| crystal | symmetry | case | experimental value | method | remark | result |
|---|---|---|---|---|---|---|
| beryllium phosphide Be₃P₂ | No. 113 | - | - | SCAN | - | net magnetic moment 0.00 μB/atom |
| Co3MoN4 | Pmn21 | - | - | r²SCAN | - | volume 11.3 Å³/atom |
| Rb2Se2O7 | P1 | - | - | r²SCAN | - | net magnetic moment 0.00 μB/atom |
| Ni2Sc2Te5 | P-1 | - | - | r²SCAN+rVV10 | the magnetic order is undecided | net magnetic moment 0.00 μB/atom |
| barium tin arsenide BaSn₂As₂ | No. 166 | - | - | r²SCAN+rVV10 | - | density 5.97 g/cm³; energy above competing phases -21 meV/atom; cohesive energy 3.72 eV/atom; states at Fermi level 0.01 per eV per atom |
| barium phosphide Ba₃P₄ | No. 43 | - | - | r²SCAN | - | density 4.18 g/cm³; energy above competing phases -34 meV/atom; cohesive energy 3.98 eV/atom |
| sodium fluoride NaF | No. 216 | - | NaF (Fm-3m): volume = 12.44 Å³/atom (303 K, diffraction) | r²SCAN | - | volume 16.2 Å³/atom |
| tungsten oxide WO₂ | No. 194 | - | - | rev-vdW-DF2 | - | net magnetic moment 0.00 μB/atom |
| calcium mercury oxide CaHg₂O₃ | No. 12 | - | - | r²SCAN | - | net magnetic moment 0.00 μB/atom |
| Ag3GaSnO5 | P21/c | - | - | r²SCAN+rVV10 | - | theoretical band gap 0.64 eV |
| W-Tc compound W₄Tc | No. 87 | - | - | r²SCAN, quasi-harmonic to first order | - | mean linear thermal expansion at 300 K by r2SCAN 4.9 10⁻⁶/K; mean linear thermal expansion from 300 to 1000 K by r2SCAN 5.1 10⁻⁶/K; mean Grüneisen parameter at 300 K by r2SCAN 1.80; thermal pressure coefficient at 300 K by r2SCAN 4.63 MPa/K |
| V2MoSe6 | C2/m | - | - | r²SCAN+rVV10 | - | density 6.16 g/cm³; energy above competing phases 80 meV/atom; cohesive energy 4.31 eV/atom; states at Fermi level 0.30 per eV per atom |
| copper chromium vanadium sulfide CuCr₄VS₈ | No. 156 | (112̄0) surface | - | r²SCAN | - | surface energy 1.01 J/m2 |
| ruthenium niobium oxide RuNb₂O₇ | No. 15 | - | - | r²SCAN+rVV10 | - | density 5.79 g/cm³; energy above competing phases 42 meV/atom; cohesive energy 6.40 eV/atom |
| lithium manganese sulfide Li₂MnS₂ | No. 139 | - | - | r²SCAN+rVV10 | - | largest atomic moment 4.04 μB; magnetisation 0.00 T; lead of parallel spins over the best other order -28 meV per magnetic atom |
| lead copper oxide PbCu₂O₄ | No. 131 | - | - | r²SCAN | - | formation energy -0.68 eV/atom |
| InMoO6 | P21/m | - | - | r²SCAN+rVV10 | - | density 4.33 g/cm³; energy above competing phases 51 meV/atom; cohesive energy 4.82 eV/atom |
| titanium vanadium oxide TiV₂O₆ | No. 43 | - | - | r²SCAN+U | - | volume 11.1 Å³/atom |
| CuZnNiO3 | Cmcm | - | - | r²SCAN+U | - | largest atomic moment 1.66 μB; magnetisation 0.00 T |
| iron cobalt silicide FeCoSi | No. 189 | - | - | r²SCAN | - | density 6.96 g/cm³; energy above competing phases 109 meV/atom; cohesive energy 4.97 eV/atom; states at Fermi level 0.35 per eV per atom |
| indium gallium titanium oxide InGaTiO₅ | No. 2 | - | - | r²SCAN+U | - | theoretical least direct gap 3.79 eV |
| LaV₃SiBi | No. 38 | - | - | r²SCAN | - | formation energy -0.47 eV/atom |
| Mn-Ir compound Mn₂Ir | No. 123 | - | - | r²SCAN | - | bulk modulus 139 GPa |
| Zn₄Te₃Se | No. 31 | - | - | r²SCAN | - | density 5.55 g/cm³; energy above competing phases 15 meV/atom; cohesive energy 2.53 eV/atom |
| zinc rhodium tin oxide ZnRh₂SnO₆ | No. 8 | spin-paired calculation | - | r²SCAN+rVV10 | - | volume 11.3 Å³/atom |
| cesium arsenide Cs₂As₃ | No. 69 | - | - | SCAN | - | volume 40.2 Å³/atom |
| Zr-Pt compound Zr₃Pt₂ | No. 139 | - | - | r²SCAN | - | density 11.33 g/cm³; cohesive energy 6.52 eV/atom; states at Fermi level 0.822 per eV per atom |
| cesium indium telluride Cs₅InTe₃ | No. 1 | - | - | r²SCAN | - | density 4.06 g/cm³; energy above competing phases 70 meV/atom; cohesive energy 2.46 eV/atom |
| magnesium indium oxide MgInO₂ | No. 129 | - | - | r²SCAN | - | density 5.06 g/cm³; energy above competing phases 42 meV/atom; cohesive energy 4.67 eV/atom |
| LiSr₂HgSnBi | No. 156 | - | - | r²SCAN | - | bulk modulus 35 GPa |
| Ni2ZnAs2 | P63mc | - | - | r²SCAN+rVV10 | - | formation energy -0.25 eV/atom |
| Au₂SbSe₃ | No. 1 | - | - | r²SCAN+rVV10 | - | volume 25.3 Å³/atom |